Calculated properties

We ran DFT-PBE on Mn2CoNi in Pmmm (-1.2% biaxial strain in the (010) plane) (remark: doubtful: the average over energy may be far from the value at the Fermi level itself, and can even change the other way) and found that its density of states within about 0.4 eV of the Fermi level is 1.297 states/eV per atom. When Se in C2/m is calculated with PBEsol+D3(BJ), the volume is 21.0 Å³/atom. Experimentally, Se (P21/c) has a volume of 30.13 Å³/atom (diffraction).